HSE predicts that PdK2Se2 (Immm) has a theoretical band gap of 1.65 eV.
HSE gives FeSbAs (Pmn2_1) a theoretical band gap of 0.00 eV.
r2SCAN+U gives MnNa4OF4 (P3m1) a theoretical band gap of 1.63 eV.
HSE gives germanium oxide (Cmmm) a theoretical band gap of 2.61 eV. In the lab, GeO2 (rutile, P42/mnm) shows a band gap of 4.6 eV (single crystal, spectroscopic ellipsometry).